Compound & Space group & System & observed & Theory & Remark & Result \\
\hline
trigonal RbAu$_{3}$Se$_{2}$ & P$\bar{3}$m1 & bismuth substituting for selenium, 1 of 12 replaced & - & revPBE+D3(BJ) & - & calculated largest gap near E$_{F}$ 1.419 eV; calculated gap between the highest occupied and lowest unoccupied levels 0.000 eV \\
TiPBr & - & neutral bromine vacancy in a sheet, 36-site supercell & - & LDA & - & calculated largest gap near E$_{F}$ 1.140 eV; calculated gap between the highest occupied and lowest unoccupied levels 0.000 eV \\
monoclinic Sc$_{4}$Y$_{3}$N$_{7}$ & C2/m & neutral yttrium vacancy (site 1 of 2), 42-site supercell & - & r2SCAN & doubtful: the moment doesn't fit the electron count, so bands are partly filled on this k-mesh & calculated largest gap near E$_{F}$ 0.836 eV; calculated gap between the highest occupied and lowest unoccupied levels 0.000 eV \\
monoclinic Pb$_{3}$Se$_{2}$Te & C2/m & iodine substituting for selenium, 1 of 10 replaced & - & PBEsol & - & calculated largest gap near E$_{F}$ 0.405 eV; calculated gap between the highest occupied and lowest unoccupied levels 0.000 eV \\
tetragonal LuBi$_{2}$O$_{4}$Cl & P4/mmm & - & - & r2SCANh & - & calculated largest gap near E$_{F}$ 2.515 eV; calculated gap between the highest occupied and lowest unoccupied levels 2.515 eV \\
Ge5S2Te3 & Cm & neutral S vacancy (site 1 of 2), 30-atom cell & - & LDA & doubtful: the k-points may have missed a band edge, or a crossing of bands & calculated largest gap near E$_{F}$ 0.396 eV \\
cubic Al$_{4}$AsP$_{3}$ & P$\bar{4}$3m & neutral arsenic-on-phosphorus antisite, 32-site supercell & - & PBEsol & doubtful & calculated largest gap near E$_{F}$ 1.139 eV \\
trigonal W$_{3}$MoS$_{2}$Se$_{6}$ & P3m1 & - & - & PBE+D3(BJ) & - & calculated largest gap near E$_{F}$ 0.645 eV; calculated gap between the highest occupied and lowest unoccupied levels 0.645 eV \\
4H-CdI$_{2}$ & - & - & band gap 3.2 eV (an indirect gap, at an unstated temperature, by optical absorption, on a single crystal) & HSE06 & - & calculated largest gap near E$_{F}$ 3.135 eV; calculated gap between the highest occupied and lowest unoccupied levels 3.135 eV \\
wolframite-type ScTaO$_{4}$ & - & zirconium substituting for scandium, 1 of 4 replaced & - & r2SCAN & - & calculated largest gap near E$_{F}$ 4.482 eV; calculated gap between the highest occupied and lowest unoccupied levels 0.000 eV \\
WS2 & - & neutral W vacancy in a sheet, 36-atom cell & - & HSE06 & - & calculated largest gap near E$_{F}$ 0.959 eV; calculated gap between the highest occupied and lowest unoccupied levels 0.785 eV \\
ThPtSn & F-43m & - & - & HSEsol & - & calculated largest gap near E$_{F}$ 1.079 eV; calculated gap between the highest occupied and lowest unoccupied levels 1.079 eV \\
ZrSnS2Se2 & P3m1 & Ga substituting for Sn, 1 in 4 & - & HSE06 & - & calculated largest gap near E$_{F}$ 0.959 eV; calculated gap between the highest occupied and lowest unoccupied levels 0.000 eV \\
Al4PAs2Sb & P3m1 & Sn substituting for P, 1 in 4 & - & PBEsol & - & calculated largest gap near E$_{F}$ 0.418 eV; calculated gap between the highest occupied and lowest unoccupied levels 0.000 eV \\
rhombohedral MgZn$_{2}$O$_{3}$ & R3 & - & MgZn2O3 (alloy, P63mc): band gap 3.99 eV (film, optical transmission) & PBE+D3(BJ) & - & calculated largest gap near E$_{F}$ 1.460 eV; calculated gap between the highest occupied and lowest unoccupied levels 1.460 eV \\
cubic SrTiO3 & Pm-3m & Zr substituting for Ti, 1 in 8 & undoped SrTiO3 (Pm-3m): band gap 3.2 eV (bulk) & mBJ & - & calculated largest gap near E$_{F}$ 2.890 eV; calculated gap between the highest occupied and lowest unoccupied levels 2.890 eV \\